DFT results

formula	symmetry	system	functional	remark	highest-frequency Γ mode without LO–TO splitting [cm⁻¹]	lab value
zirconium boride ZrB2	P6/mmm, no. 191	on the lattice of AlB2	PET-OMat-S (machine-learned potential)	without LO-TO splitting	954	-
ZrNCl	-	ultrathin sheet, +1.5% uniaxial strain in its plane, at right angles to a shortest lattice vector	r2SCAN meta-GGA	without LO-TO splitting	671	-
LaSe	Fm-3m	on the lattice of LaS	SevenNet-l3i5 (machine-learned potential)	without LO-TO splitting	214	-
beta-Ge3N4	P63/m, no. 176	-	r2SCAN meta-GGA	without LO-TO splitting	916	Ge3N4 (Fd-3m): highest zone-centre phonon = 854 cm⁻¹ (polycrystal, Raman)